Calculations on BaSr2Sn3O9 (P4/mmm) (biaxial ε∥ = +1.6%, (001) plane) with HSE06@PBE yield a calculated band gap of 2.63 eV.

Calculations on RbAuSe (Cmcm) (under +1.5% shear between [001] and [010]) with GW (G0W0 from PBE) (remark: doubtful: the result may have an error that comes from the set-up or the analysis) yield a calculated band gap of 2.24 eV.

With DFT-PBE, we obtain for Cs4HFBr2 (Cmmm) (biaxial ε∥ = -3.6%, (010) plane) (remark: doubtful) a directionally averaged hole effective mass (harmonic mean) of 5.660 m_e.

Calculations on K2TlIn (F-43m) (-2.4% uniaxial strain along [110], other dimensions held) with DFT-PBE yield a mean nearest-neighbour (NN) spacing of 3.481 angstrom, a smallest first-neighbour distance of potassium of 3.504 angstrom and a maximum first-shell K–neighbour separation r_max of 3.542 angstrom.

Calculations on HfTa5C6 (P-3m1) (+2.4% strain along the [0001] axis, no transverse cell relaxation) with DFT-PBEsol yield a mean nearest-neighbour (NN) spacing of 2.244 angstrom, a smallest first-neighbour distance of carbon of 2.236 angstrom and a maximum first-shell C–neighbour separation r_max of 2.299 angstrom.

With SevenNet-l3i5 (machine-learned potential), we obtain for Sr2Ni2O5 (P4/mmm) a K0 of 93 GPa.

Calculations on Zn2SSe (P3m1) (biaxial ε∥ = -4.5%, (0001) plane) with DFT-PBE yield an electron band mass of 0.15 m_e.

Calculations on CsSnI2Br (P4/mmm) (ordered variant in Pmmm) with DFT-PBE yield a V/N of 47.5 A^3/atom.

Calculations on LaCd4 (I4/mmm) (under +1.8% shear between [100] and [001]) with PET-OMAD-S (machine-learned potential) yield a strain energy per atom of 0.750 meV atom⁻¹ and a σ_shear of 0.514 GPa.

With PET-MAD-S 1.6 (machine-learned potential), we obtain for CsKAgTlCl6 (P4/nmm) a frequency of the lowest Γ-point optical mode (negative values denote imaginary frequencies) of -39.91 cm⁻¹.

With DFT (LDA), we obtain for GaAl2N3 (Pm) a directionally averaged hole effective mass (harmonic mean) of 0.598 m_e.

Calculations on A15 V3Sb (Pm-3n) with DFT (LDA) yield a calculated band gap of 0.00 eV. In the lab, V3Sb (Pm-3n) shows a band gap of 0 eV (A15, a metal, no gap).

Calculations on InAl3Sb4 (Pmm2) with DFT-HSE06 yield a calculated minimum vertical band gap of 1.460 eV.

Calculations on Ba2InSbTe5 (Cmc21) with MACE-MPA-0 (machine-learned potential) yield a formation energy of -0.96 eV/atom.

With mBJ, we obtain for Li6ZnO4 (P42/nmc) a calculated minimum vertical band gap of 5.608 eV.

With DFT-PBEsol, we obtain for a 2D sheet of As4Se4BrClI2 (uniaxial ε = +1.5% along the shortest lattice translation) an ionization potential of 5.39 eV.

With PET-OMat-S (machine-learned potential), we obtain for HfMo2WN2 (P4mm) a G_VRH of 136.2 GPa, a Young's modulus (Voigt–Reuss–Hill average) of 350.7 GPa, an elastic modulus C11 of 428.3 GPa, an elastic modulus C12 of 229.1 GPa, an elastic modulus C13 of 171.5 GPa and an elastic modulus C33 of 479.6 GPa.

Calculations on CdZn4S5 (R3m) with DFT-PBE yield a directionally averaged hole effective mass (harmonic mean) of 0.566 m_e.

With DFT-PBE, we obtain for Mn3SiC (I4/mcm) a V/N of 10.6 A^3/atom.

With DFT-PBE, we obtain for InGaAl2O6 (R3) (at a pressure of 4 GPa) an a of 5.052 angstrom, a cell length c of 13.46 angstrom, a density of 5.601 g cm⁻³, a mean nearest-neighbour (NN) spacing of 1.927 angstrom, a smallest first-neighbour distance of gallium of 1.929 angstrom and a maximum first-shell Ga–neighbour separation r_max of 2.109 angstrom.

Calculations on ZnO (F-43m) with DFT-PBE (remark: without LO-TO splitting) yield a highest-frequency Γ mode without LO–TO splitting of 362 cm⁻¹. In experiments on ZnO (P63mc), the highest zone-centre phonon is 552 cm⁻¹ (the silent B1 mode, at 10 K, by inelastic neutron scattering, on a single crystal).

Calculations on K2S3 (Pnma) with DFT-PBEsol yield a calculated band gap of 1.19 eV.

With PBE+D3(BJ), we obtain for In2SeS (P-6m2) (biaxial ε∥ = +3%, (0001) plane) a strain energy per atom of 11.03 meV atom⁻¹ and an average in-plane stress (tensile positive) of 2.156 GPa.

With WC, we obtain for zinc-blende HgSe a K0 of 51 GPa. As measured, it has a bulk modulus of 50 GPa (zincblende).